First-principles data

At the r2SCAN meta-GGA level, a (110)-oriented surface of Heusler InCu2Y (9.2 Å thick film) (remark: doubtful: the cells may differ in a second way, such as a distortion that only some of them made, so their differences needn't come from the stated change) shows a work function of 3.85 eV.

According to HSE06 hybrid DFT, a (001)-oriented surface of IrZr2P (P2_1/m) (7.1 Å thick film) has a calculated band gap of 0.00 eV.

At the PET-OMAD-S (machine-learned potential) level, ScSbSeTe2 (C2/m) (remark: doubtful: it includes the strain energy of another functional's geometry) shows an energy of formation of -0.79 eV/atom.

According to BEEF-vdW, Rh3PrB2 (P6/mmm) has a net moment of 0.34 μB/atom.

At the PET-OMAD-S (machine-learned potential) level, In4Ag7AuBi2Sb2 (Cm) shows a bulk modulus of 68 GPa.

At the r2SCAN meta-GGA level, a neutral Zr vacancy defect (v_Zr) (12-fold site) in ZrSc3O (Cm) (periodic cell with 30 atoms) shows a density of states within about 0.4 eV of the Fermi level of 1.015 states/eV per atom.

According to DFT (PBEsol), Rh4IrV (Cmmm) has a density of states within about 0.4 eV of the Fermi level of 0.834 states/eV per atom, a shear modulus (Hill average) of 176.6 GPa, a Young's modulus (Hill average) of 442.9 GPa, a Poisson's ratio (Hill average) of 0.254, a longitudinal speed of sound in a polycrystal of 6.297 km/s and a transverse speed of sound in a polycrystal of 3.617 km/s.

At the r2SCAN meta-GGA level, TaKO3 (Pm-3m) shows a volume of 12.8 Å³/atom. Experimentally, it has a volume of 12.69 Å³/atom (298 K, diffraction).

At the HSE06 hybrid DFT level, a (001)-oriented surface of Ti3SiC (Pnma) (17.6 Å thick film) shows a density of states within about 0.2 eV of the Fermi level of 0.496 states/eV per atom.

At the r2SCAN meta-GGA level, a (110)-oriented surface of AlAuTi (F-43m) (6.4 Å thick film) shows a work function of 4.23 eV.

At the HSE06 hybrid DFT level, a (110) thin film of CuK2O2 (thickness: approx. 11 Å, indexing: ordered cell, substitution: Co for outermost Cu) (remark: doubtful) shows a calculated band gap of 1.92 eV.

According to HSE06 hybrid DFT, a substitutional vanadium impurity at the Ni site in In3Ni2 (P-3m1) (1/12 substitution) has a substitution energy of 1.03 eV.